Computed values

Compound  Space group  System  Theory  Remark  Result  experiment
Li2TaNbSe6  P4/m  -  DFT-PBEsol  -  volume 22 Å³ per atom  -
Ni3Al4  C2/m  -  DFT-PBE  -  density of states within about 0.2 eV of the Fermi level 0.513 states/eV per atom  -
MgHgH3F  Amm2  -  DFT-r2SCAN  -  hole mass (harmonic mean over directions) 0.723 m_e  -
RbNiBO3  P2_12_12_1  -  PBE+U  -  formation energy -2.1 eV per atom  -
YScAlN3  P3m1  -  DFT-PBE  -  lowest optical phonon at the zone centre (negative if imaginary) 139.3 cm⁻¹; mean electronic relative permittivity 9.364; long-wavelength refractive index (mean over directions) 3.060  -
BAlAsN  P3m1  -  DFT-r2SCAN  -  mean electron effective mass 0.26 electron masses  -
Sn2PbSi5  Cmm2  -  DFT-PBE  -  density of states within about 0.2 eV of the Fermi level 0.071 states/eV per atom  -
Ag2Mg2CS  P4mm  -  AM05  -  hole mass (harmonic mean over directions) 0.317 m_e  -
Rb2KAlF6  Fm-3m  -  revPBE+D3(BJ)  -  formation energy -3.2 eV per atom  -
SiSn  P6_3mc  -  DFT-PBE  -  energy relative to the P-3m1 structure -82.94 meV/atom  -
YScGaN3  P3m1  +2% [11-20] uniaxial strain  GW (G₀W₀@PBE)  -  calculated band gap 1.6 eV  -
NaLiIn2Te2  P-3m1  -  DFT-PBE  -  density 4.720 g/cm³; mean distance to the nearest neighbour 3.270 Å; lattice constant a 5.477 Å; lattice constant c 6.970 Å; mean distance from the In site to its 3 nearest neighbours 3.163 Å  -
GeSi7  Amm2  -  DFT-PBEsol  doubtful  mean electron effective mass 0.31 electron masses  -
Si  P63/mmc  -  LAK  -  density of states within about 0.2 eV of the Fermi level 0.342 states/eV per atom  -
MgZnO2  R-3m  (0001)-plane biaxial strain: +1.6%  HSE06@PBE  -  calculated smallest direct gap 4.627 eV  MgZnO2 (alloy, P63mc): band gap = 4.5 eV (film)
LiInCl4  R-3m  -  HSE06@PBE  -  calculated band gap 3.3 eV  -
HfSnS4  P-3m1  -0.8% biaxial strain in the (0001) plane  PBE+D3(BJ)  -  strain normal to the (0001) plane 0.422 %  -
Y2O3  P-42_1c  -  DFT-PBE  -  volume 18 Å³ per atom  Y2O3 (Ia-3): volume = 14.87 Å³/atom (diffraction)
InGaAs2  P3m1  -  r2SCANh  -  calculated band gap 0.8 eV  Ga0.5In0.5As (alloy, F-43m): band gap = 0.75 eV
Ti3InC  Pm-3m  fixed Sc3InC cell  DFT-PBEsol  -  calculated band gap 0.0 eV  -
Ga3P2As  P3m1  fixed In3P2As cell  DFT-PBEsol  -  bulk modulus 21 GPa  -
CuInW2O8  P2  +2% [001] uniaxial strain  DFT-PBEsol  doubtful  mean transverse strain -0.714 %  -
CsAlO2  Fd-3m  -  WC  -  bulk modulus 98 GPa  -
Ga2YN3  Immm  fixed Sc2YN3 cell  DFT-PBE  -  mean distance to the nearest neighbour 2.213 Å; mean distance from the Ga site to its 6 nearest neighbours 2.289 Å  -